compound, space group, functional, result, expt.
V2O5, P4/n, DFT (r2SCAN), cell volume per atom 12.6 Å^3/atom, "V2O5 (Pmmn): volume 12.80 Å³/atom (292 K, diffraction)"
Al5CuTe8, #111, "PBEsol, with the gap widened to HSE06's", high-frequency dielectric constant with the band gap corrected to the HSE06 value 7.7; total (electronic + ionic) dielectric constant with the gap shifted to that of HSE06 9.9, -
PbCu2SiS4, P3221, DFT (r2SCAN), bulk modulus K 60 GPa, -
Nb2Mg3O8, #64, hybrid DFT (HSE06), calculated bandgap energy 6.10 eV, -